First-principles data

Experiment gives undoped BN (P-6m2) an optical gap of 6.04 eV (deep-UV cryogenic micro-photoluminescence of the exciton). At the hybrid DFT (HSE06) level, a neutral N vacancy (site 2 of 2) in BN (P-6m2) (48-atom cell) shows a calculated widest gap near the Fermi level of 3.163 eV, a calculated gap between filled and empty levels of 0.769 eV, a net spin moment of the cell of 1 μB and a largest spin moment on one atom of 0.099 μB.